- ZrMn4Al8 (I4/mmm): MACE-MPA-0 (machine-learned potential) volume 14.5 Å³ per atom
- Sr2AlNbO6 (P4/mmm), uniaxial strain ε = +0.75% along [100]: r²SCAN volume 12.1 Å³ per atom
- skutterudite CoP3, -0.75% isotropic strain within the (111) plane: PET-MAD-S 1.6 (machine-learned potential) volume 14.2 Å³ per atom [lab value: unstrained CoP3 (Im-3): volume 14.33 Å³/atom (diffraction)]
- 2H-Ge: MACE-MPA-0 (machine-learned potential) volume 23.6 Å³ per atom [lab value: Ge (Fd-3m): volume 22.63 Å³/atom (diffraction)]